With DD-r2SCANH, we obtain for Li2Mg2TlGaO6 (space group C2) (+1.5% biaxial strain in the (001) plane) a calculated band gap of 4.0 eV.
With mBEEF, we obtain for Cd$_2$Cu$_2$Ba$_2$S$_5$ (space group C2/m, monoclinic) (+2% uniaxial deformation along [001]) a calculated smallest direct gap of 1.690 eV. Experiment gives unstrained Cd2Cu2Ba2S5 (C2/m) a band gap of 2.21 eV (UV-vis diffuse reflectance).
Calculations on PtPdH$_6$ (space group R$\bar{3}$, rhombohedral) with r2SCAN meta-GGA yield a calculated band gap of 0.0 eV.
With r2SCAN meta-GGA, we obtain for CuMo (space group P4/mmm, tetragonal) a bulk modulus of 214 GPa.
With DFT-LDA, we obtain for TeS (space group P1, triclinic) a calculated band gap of 0.6 eV.
With PET-MAD-S 1.6 (machine-learned potential), we obtain for TlBa$_2$CsI$_6$ (space group R3, rhombohedral) a lowest optical phonon at the zone centre (negative if imaginary) of 22.71 cm⁻¹.
Calculations on CuAg$_3$Cl$_4$ (space group I$\bar{4}$2m, tetragonal) with DFT (PBEsol) yield a lattice constant a of 5.739 Å, a lattice constant c of 11.42 Å, a density of 4.670 g/cm³ and a mean distance to the nearest neighbour of 2.386 Å.
Calculations on LuCuCd (space group P63/mmc) with HSE06 hybrid DFT yield a lowest optical phonon at the zone centre (negative if imaginary) of 69.89 cm⁻¹.
Calculations on CaPtAl2 (space group R3m) with PET-OMat-S (machine-learned potential) yield a lowest optical phonon at the zone centre (negative if imaginary) of 118.6 cm⁻¹.
Calculations on Co$_2$ZrLaSi$_2$ (space group P$\bar{3}$m1, trigonal) (under biaxial strain of -2% in the (0001) plane) with r2SCAN meta-GGA yield a density of states within about 0.2 eV of the Fermi level of 0.795 states/eV per atom, an energy relative to the unstrained cell of 9.973 meV/atom and a mean in-plane stress, positive in tension of -4.113 GPa.
Calculations on ZrHfS$_3$Te (space group Cm, monoclinic) with vdW-DF2 yield a volume of 28 Å³ per atom.
With mTASK, we obtain for Mg$_4$SrS$_2$O$_3$ (space group Cm, monoclinic) a mean electron mass of 0.43 electron masses.
With RPA@r2SCAN, we obtain for CuRhTi (space group I4mm, tetragonal) an energy of formation of -0.5 eV per atom.
With MS-B86bl, we obtain for Al$_6$TaTi (space group C2/m, monoclinic) a density of states within about 0.2 eV of the Fermi level of 0.310 states/eV per atom.
Calculations on KIBr$_2$ (space group R$\bar{3}$m, rhombohedral) with HSE06 hybrid DFT yield a volume of 38 Å³ per atom.
Calculations on magnesium carbodiimide (space group Pnma, orthorhombic) (6 GPa) with HSE06 hybrid DFT yield a calculated band gap of 5.8 eV.
Calculations on B4P2AsSb (space group Amm2) with DFT-LDA yield a calculated band gap of 0.5 eV.
With DFT (PBEsol), we obtain for GaInP$_2$ (space group P3m1, trigonal) (0.5 GPa) a lowest optical phonon at the zone centre (negative if imaginary) of 59.91 cm⁻¹, a mean lattice thermal conductivity at 300 K of 40.76 W/(m K), a lattice thermal conductivity across the c axis at 300 K of 42.61 W/(m K), a lattice thermal conductivity along the c axis at 300 K of 37.05 W/(m K) and a mean lattice thermal conductivity at 300 K with a single isotope of each element of 41.92 W/(m K).
Calculations on Cu$_3$InY$_2$O$_6$ (space group C2/m, monoclinic) (12 GPa) with r2SCAN meta-GGA (remark: without LO-TO splitting) yield a top optical phonon of 739 cm⁻¹.
With r2SCAN meta-GGA, we obtain for Zn2NaRbSb2 (space group P-3m1) an energy of formation of -0.5 eV per atom.
With HSE06 hybrid DFT, we obtain for InScO2 (space group C2/m) a calculated band gap of 0.0 eV.
Calculations on RhIrRuTa (space group Pmmm, orthorhombic) with r2SCAN meta-GGA yield a volume of 15 Å³ per atom.
With r2SCAN meta-GGA, we obtain for Zn$_6$ScMg$_2$ (space group P6/mmm, hexagonal) (lattice fixed to that of Mg$_2$TiZn$_6$) a resistivity at 300 K of 20 μΩ cm.
With PET-OMAD-S (machine-learned potential), we obtain for In$_2$BP$_3$ (space group I$\bar{4}$m2, tetragonal) (+3% uniaxial deformation along [001]) a mean lattice thermal conductivity at 300 K of 14.47 W/(m K), a lattice thermal conductivity across the c axis at 300 K of 16.73 W/(m K) and a mean lattice thermal conductivity at 300 K with a single isotope of each element of 14.57 W/(m K).